First-principles data

SrAuSi [P-6m2] was studied in BEEF-vdW, where its volume per atom equals 25.2 Å^3/atom.

Within r2SCAN, H4Li2Pd [Cmce, No. 64] is found to have a volume per atom of 9.6 Å^3/atom.

BrFITl [P21/m, No. 11] was studied in rev-vdW-DF2, where its volume per atom equals 31.0 Å^3/atom.

perovskite-type YRh3B [Pm-3m] was studied in r2SCAN, where its volume per atom equals 14.6 Å^3/atom. In the lab, it shows a volume of 14.44 Å³/atom (diffraction).

Within r2SCAN+rVV10, Ag2GaISe2 [Cc, No. 9] is found to have a volume per atom of 25.7 Å^3/atom.

BBa4H2N3 [P-3m1, No. 164] was studied in HSE06, where its volume per atom equals 22.5 Å^3/atom.

Within r2SCAN, bismuth niobate [P2/c, No. 13] is found to have a volume per atom of 13.2 Å^3/atom. In experiments on BiNbO4 (P-1), the volume is 13.55 Å³/atom (diffraction).

Within r2SCAN+rVV10, AgGeSbTe3 [P3m1] is found to have a volume per atom of 27.4 Å^3/atom.